Computed values

ScMgZrZn (#99) was studied in r2SCAN meta-GGA, where its net spin moment equals 0.1 μB/atom.

Within r2SCAN+rVV10, Sr₂YUS₆ (#14) is found to have a net spin moment of 0.0 μB/atom.

NiMn₂S₄ (#12) was studied in r2SCAN meta-GGA, where its net spin moment equals 0.9 μB/atom.

Cu₃O₄ (#14) was studied in r2SCAN meta-GGA, where its net spin moment equals 0.1 μB/atom.

EuMnOTe2 (C2/m) was studied in r2SCAN meta-GGA, where its net spin moment equals 2.0 μB/atom.

RbTlCuCl₄ (#11) was studied in r2SCAN+rVV10, where its net spin moment equals 0.0 μB/atom.

Within r2SCAN+rVV10, K₂MnU₂S₆ (#12) is found to have a net spin moment of 0.8 μB/atom.

Lu2MnSe4 (Fd-3m) was studied in r2SCAN+rVV10, where its net spin moment equals 0.0 μB/atom.

K₃MnS₃ (#14) was studied in r2SCAN+rVV10, where its net spin moment equals 0.0 μB/atom.

Within r2SCAN meta-GGA, Hf₅FeSn₃ (#193) is found to have a net spin moment of 0.1 μB/atom.

angelellite (Fe4O3(AsO4)2) (P-1) was studied in r2SCAN+U, where its net spin moment equals 0.0 μB/atom.

C₁₀H₁₆N₆NiO₆ (#14) was studied in r2SCAN+rVV10, where its net spin moment equals 0.1 μB/atom.

Within r2SCAN+U, K₃Ca₂PuO₆ (#12) is found to have a net spin moment of 0.2 μB/atom.

Rb₂USb₃O₁₂ (#166) was studied in r2SCAN meta-GGA, where its net spin moment equals 0.1 μB/atom.

Within r2SCAN meta-GGA, Rh2Pt4Cu3 (C2/m) is found to have a net spin moment of 0.0 μB/atom.

FrNaHgF₆ (#149) was studied in r2SCAN meta-GGA, where its net spin moment equals 0.0 μB/atom.

Sr₂RhIr₃Sb₄ (#115) was studied in r2SCAN meta-GGA, where its net spin moment equals 0.1 μB/atom.

Within r2SCAN meta-GGA, HfCo3Al2 (P4/mmm) is found to have a net spin moment of 0.0 μB/atom.

SrLaAg₃ (#63) was studied in r2SCAN meta-GGA, where its net spin moment equals 0.1 μB/atom.

Rb₃Sc₃NpS₈ (#166) was studied in r2SCAN+rVV10, where its net spin moment equals 0.0 μB/atom.

Within r2SCAN meta-GGA, SnVSe₂ (#194) is found to have a net spin moment of 0.0 μB/atom.

Measurements on Fe3NiN (Pm-3m) find a saturation moment per atom of 1.43 μB (powder). Fe₃NiN (#63) was studied in r2SCAN meta-GGA, where its net spin moment equals 1.8 μB/atom.

Within r2SCAN+rVV10, CH8CuN2O5P2 (C2/c) is found to have a net spin moment of 0.1 μB/atom.

Cs₄PaU₃S₁₂ (#229) was studied in r2SCAN+rVV10, where its net spin moment equals 0.0 μB/atom.

KPdNpTe₃ (#11) was studied in r2SCAN+rVV10, where its net spin moment equals 0.0 μB/atom.

C₃₂H₃₂ClN₄O₄Ru₂ (#82) was studied in r2SCAN+rVV10, where its net spin moment equals 0.0 μB/atom.

PtVTe4 (P2/m) was studied in r2SCAN+rVV10, where its net spin moment equals 0.0 μB/atom.

Within r2SCAN meta-GGA, Ba4Ti2IrO10 (Cmce) is found to have a net spin moment of 0.0 μB/atom.

Within r2SCAN meta-GGA, Ba₂Mg₃Ag₂ (#12) is found to have a net spin moment of 0.0 μB/atom.

Within r2SCAN meta-GGA, Nb₃Mn₄Al (#123) is found to have a net spin moment of 0.0 μB/atom.

Within r2SCAN+U, BaNi2Sc8O15 (Cmc21) is found to have a net spin moment of 0.0 μB/atom.

Within r2SCAN+U, BaY₂NiO₅ (#71) is found to have a net spin moment of 0.0 μB/atom.